| formula | space group | system | functional | result | measured |
|---|---|---|---|---|---|
| TiGeSi | C2/c, no. 15 | (0 0 1) surface plane, 8.6 Å thick film | LDA | density of states within about 0.2 eV of the Fermi level 0.821 states/eV per atom | - |
| ε-TaN | P6̄2m, no. 189 | (101̄0) surface plane, 7.5 Å thick film | PBEsol | density of states within about 0.2 eV of the Fermi level 0.376 states/eV per atom | - |
| MoP | P6̄m2, no. 187 | (112̄0) surface plane, 14.6 Å thick film | PBE | density of states within about 0.2 eV of the Fermi level 0.713 states/eV per atom | - |
| CuSn₄ | Ccce, no. 68 | - | PBE | density of states within about 0.2 eV of the Fermi level 0.462 states/eV per atom | - |
| simple cubic Ge | - | (0 0 1) surface plane, 10.8 Å thick film | RPBE | density of states within about 0.2 eV of the Fermi level 0.491 states/eV per atom | - |
| rock-salt NbC | Fm3̄m, no. 225 | (0 0 1) surface plane, 9.0 Å thick film | r²SCAN | density of states within about 0.2 eV of the Fermi level 0.352 states/eV per atom | - |
| L10 CoPt | P4/mmm, no. 123 | - | PBE | density of states within about 0.2 eV of the Fermi level 1.137 states/eV per atom; mean Fermi velocity 3.713 10⁵ m/s; spin polarisation near the Fermi level -64.63 %; largest spin moment on one atom 1.905 μB | ordered moment = 1.7 μB (for Co, on a powder) |
| TiMoP₂ | Imm2, no. 44 | - | r²SCAN | density of states within about 0.2 eV of the Fermi level 0.203 states/eV per atom; mean Fermi velocity 2.809 10⁵ m/s | - |